{"formula": "Mg2In2Se5", "sg": "P-3m1", "xc": "PET-MAD-S 1.6+D3(BJ) (machine-learned potential)", "lowest q = 0 optical phonon frequency ν_opt (minus sign if imaginary) [cm⁻¹]": 26.11, "isotropic average of the lattice thermal conductivity tensor at 300 K [W/(m K)]": 4.136, "lattice thermal conductivity perpendicular to the c axis at 300 K [W/(m K)]": 5.554, "κL,c(300 K) [W/(m K)]": 1.300, "mean κ_lat of the monoisotopic crystal at T = 300 K [W/(m K)]": 4.199}
{"formula": "Ru4Zn2GaGe", "sg": "P4/mmm", "xc": "r²SCAN", "a-axis lattice constant [Å]": 4.229, "lattice parameter c [Å]": 5.986, "calculated density [g cm⁻³]": 10.51, "average nearest-neighbor distance [Å]": 2.583}
{"formula": "ScAgSe2", "sg": "P3m1", "xc": "LDA", "computed VBM–CBM gap [eV]": 0.85}
{"formula": "SnCd3Te4", "sg": "I-42m", "xc": "PET-OMAD-S (machine-learned potential)", "lowest q = 0 optical phonon frequency ν_opt (minus sign if imaginary) [cm⁻¹]": 11.10}
{"formula": "CdHg2Zn2S5", "sg": "R3m", "xc": "HSE06", "computed min. direct gap [eV]": 1.276}
{"formula": "MgAg2SnS4", "sg": "P-42m", "xc": "AM05", "formation energy from the elements [eV atom⁻¹]": -0.51}
{"formula": "ZnHg3SeTe3", "sg": "R3m", "xc": "Stillinger-Weber (force field)", "elastic stiffness constant C44 [GPa]": 15.66, "isotropic Poisson ratio (VRH)": 0.343, "longitudinal sound velocity vl (polycrystalline) [km/s]": 3.018, "aggregate shear-wave velocity VS [km/s]": 1.477, "Debye temperature derived from elastic moduli [K]": 157.5}
{"formula": "zinc silicon nitride", "sg": "I-42d", "xc": "LDA", "remark": "doubtful: it includes the strain energy of another functional's geometry", "formation energy from the elements [eV atom⁻¹]": -1.08}
{"formula": "In5As4Sb", "sg": "I-4", "xc": "revM06", "computed VBM–CBM gap [eV]": 1.56}
{"formula": "ZrSnSSe3", "sg": "P3m1", "case": "pressure: 1 GPa", "xc": "mTASK", "computed VBM–CBM gap [eV]": 1.41}
{"formula": "CaRhSi3", "sg": "I4mm", "xc": "PET-OMAD-S (machine-learned potential)", "remark": "without LO-TO splitting", "highest Γ-point phonon frequency [cm⁻¹]": 370}
{"formula": "antiperovskite Co3MgC", "sg": "Pm-3m", "xc": "WC", "magnetic moment per atom [μ_B/atom]": 0.17}
{"formula": "AgCd2AlSe4", "sg": "I-4", "case": "pressure: 2 GPa", "xc": "DSH", "computed VBM–CBM gap [eV]": 2.28}
{"formula": "LiBaZnF6", "sg": "P312", "xc": "vdW-DF-cx", "average volume per atom [Å3/atom]": 14.7}
{"formula": "delta′-niobium nitride", "sg": "P6_3/mmc", "case": "-1.6% axial strain in the [0001] direction", "xc": "SevenNet-l3i5 (machine-learned potential)", "strain energy [meV per atom]": 3.140, "uniaxial stress σ (positive in tension) [GPa]": -5.383}
{"formula": "CuGaSTe", "sg": "P-3m1", "xc": "HSE06+D3(BJ)", "computed VBM–CBM gap [eV]": 0.00}
{"formula": "Cd2Hg2ZnS5", "sg": "Cm", "xc": "LDA", "electron band mass [m_0]": 0.07}
{"formula": "TaPtGa", "sg": "F-43m", "xc": "PBEsol", "average volume per atom [Å3/atom]": 17.9}
{"formula": "WNbSi4", "sg": "P4/nmm", "xc": "PET-OMat-S (machine-learned potential)", "elastic stiffness constant C44 [GPa]": 160.5, "isotropic Poisson ratio (VRH)": 0.206, "longitudinal sound velocity vl (polycrystalline) [km/s]": 6.971, "aggregate shear-wave velocity VS [km/s]": 4.241, "Debye temperature derived from elastic moduli [K]": 575.5}
{"formula": "ReAlSi", "sg": "I4mm", "xc": "SevenNet-0 (machine-learned potential)", "formation energy from the elements [eV atom⁻¹]": -0.45}
{"formula": "LiPdAl2", "sg": "Fm-3m", "xc": "r²SCAN", "average volume per atom [Å3/atom]": 13.9, "experimental value": "volume 13.81 Å³/atom (diffraction)"}
{"formula": "SnSi2Ge3", "sg": "Cm", "xc": "PET-OMAD-S (machine-learned potential)", "Debye temperature derived from elastic moduli [K]": 318.2}
{"formula": "titanium ditelluride", "sg": "P6_3mc", "xc": "HSE06", "remark": "doubtful: it includes the strain energy of another functional's geometry", "formation energy from the elements [eV atom⁻¹]": -0.84, "experimental value": "TiTe2 (P-3m1): formation enthalpy -50.9 kcal/mol"}
{"formula": "RhSn2", "sg": "I4/mcm", "case": "(001) in-plane biaxial strain of +2%, no out-of-plane cell relaxation", "xc": "MACE-MPA-0 (machine-learned potential)", "lowest q = 0 optical phonon frequency ν_opt (minus sign if imaginary) [cm⁻¹]": 76.13}
{"formula": "BaZnIn3", "sg": "I4mm", "xc": "r²SCAN", "lowest q = 0 optical phonon frequency ν_opt (minus sign if imaginary) [cm⁻¹]": 52.59}
{"formula": "PtSiP2", "sg": "P-4m2", "case": "fixed NiSiP2 cell", "xc": "HSE06", "near-Fermi-level density of states (DOS, window half-width ≈ 0.2 eV) [states/eV per atom]": 0.211, "mean Fermi speed [10⁵ m/s]": 7.374}
{"formula": "Ti4RuAlN2", "sg": "P-6m2", "xc": "PBEsol", "formation energy from the elements [eV atom⁻¹]": -1.23}
{"formula": "In2GaAsSb2", "sg": "P3m1", "xc": "SG4", "average volume per atom [Å3/atom]": 30.3}
{"formula": "Tl2In2BrCl5", "sg": "P1", "xc": "PBEsol", "static relative permittivity": 14.4}
{"formula": "Ra2LaMoO6", "sg": "Fm-3m", "xc": "PET-MAD-S 1.6 (machine-learned potential)", "remark": "without LO-TO splitting", "highest Γ-point phonon frequency [cm⁻¹]": 1180}
{"formula": "HfNiRhIn", "sg": "F-43m", "xc": "PBEsol", "bulk elastic modulus [GPa]": 177}
{"formula": "chromium nitride", "sg": "P-6m2", "case": "fixed MoN cell", "xc": "MS2", "computed VBM–CBM gap [eV]": 0.00}